DFT results

At the RPBE level, SrZrPt$_2$Bi$_2$ [R3m, No. 160] shows a density of states within about 0.2 eV of the Fermi level of 0.124 states/eV per atom.
According to GFN1-xTB (tight binding), Pt$_7$Au [Fm$\bar{3}$m, No. 225] has a lowest optical phonon at the zone centre (negative if imaginary) of 79.04 cm⁻¹.
According to rev-vdW-DF2, ZrPt$_2$Se$_6$ [P$\bar{3}$m1, No. 164] has a volume of 22.9 Å³/atom.
At the DFT (PBE) level, LuTaO$_4$ [P$\bar{4}$m2, No. 115] shows a formation energy of -3.00 eV/atom.
According to DFT (PBE), stannite Cu2MnSnSe4 [I-42m] (+1.8% shear strain between [001] and [100]) has a density of states within about 0.2 eV of the Fermi level of 0.191 states/eV per atom, a spin polarisation near the Fermi level of 8.76 % and a largest spin moment on one atom of 4.572 μB.
According to DFT (PBEsol), ZrSiC$_2$ [R3m, No. 160] has a formation energy of 0.03 eV/atom.
According to DFT (PBE), SrPbHf2O6 [Pmm2] (+1.5% biaxial strain in the (001) plane) has a volume of 14.7 Å³/atom.
At the DFT (PBEsol) level, beta-Na$_3$SbS$_4$ (+4.5% [001]/[110] shear strain) shows a mean distance to the nearest neighbour of 2.551 Å and a shortest distance from Na to its first shell of neighbours of 2.868 Å.
According to DFT (PBE), Fe$_5$Pt$_3$ [Im$\bar{3}$m, No. 229] has a formation energy of -0.04 eV/atom.
At the PET-OMAD-S (machine-learned potential) level, Ti$_2$NbCN$_2$ [P3m1, No. 156] (remark: without LO-TO splitting) shows a highest zone-center phonon of 667 cm-1.
At the DFT (PBE) level, WMoGeSi$_3$ [Cm, No. 8] shows a volume of 14.2 Å³/atom.
At the DFT (PBE) level, SrAl2HfO6 [Imm2] (+2% biaxial strain in the (100) plane) shows a calculated smallest direct gap of 4.132 eV.
At the DFT (PBE) level, Hf$_3$Ni$_4$ [R$\bar{3}$, No. 148] shows a formation energy of -0.49 eV/atom.
At the DFT (PBEsol) level, HfSn3O8 [Pmmm] (+4.5% biaxial strain in the (010) plane, other dimensions held) (remark: doubtful) shows a static dielectric constant of 21.4.
According to DFT-LDA, TiWAl$_6$ [C2/m, No. 12] has a density of states within about 0.2 eV of the Fermi level of 0.255 states/eV per atom.
At the DFT (PBE) level, LaLuO$_3$ [P3m1, No. 156] (+1.2% equibiaxial strain in (0001)) shows a volume of 14.9 Å³/atom.
At the SevenNet-0+D3(BJ) (machine-learned potential) level, In2Ga3AlN6 [P3m1] shows a bulk modulus of 169 GPa.
According to r2SCAN meta-GGA, In$_6$P$_5$As [C222, No. 21] (-2.4% equibiaxial strain in (001)) has a volume of 25.6 Å³/atom.
At the DFT (PBE) level, low quartz (SiO$_2$) (at 5 GPa) shows a change in volume of -10.94 %.
According to DFT (PBEsol), Sr$_2$Hf$_2$SiCl$_5$ [Immm, No. 71] (+0.5% equibiaxial strain in (010)) has a lattice constant a of 3.915 Å, a lattice constant b of 7.511 Å, a lattice constant c of 16.10 Å, a density of 5.175 g/cm³, a mean distance to the nearest neighbour of 2.669 Å and a shortest distance from Si to its first shell of neighbours of 2.539 Å.
At the RPBE level, PtGe [F$\bar{4}$3m, No. 216] shows a volume of 23.2 Å³/atom. When PtGe (Pnma) is measured, the volume is 16.14 Å³/atom (diffraction).
According to rev-vdW-DF2, GeSiC2 [P-6m2] (P-6m2 order with 50% unlike pairs) has a volume of 14.6 Å³/atom.
At the DFT-LDA level, Au$_2$PdPbO$_4$ [I$\bar{4}$m2, No. 119] shows a calculated band gap of 0.00 eV.
According to PBE+D3, zinc-blende BP [F$\bar{4}$3m, No. 216] has a volume of 11.8 Å³/atom. As measured, it has a volume of 11.77 Å³/atom (diffraction).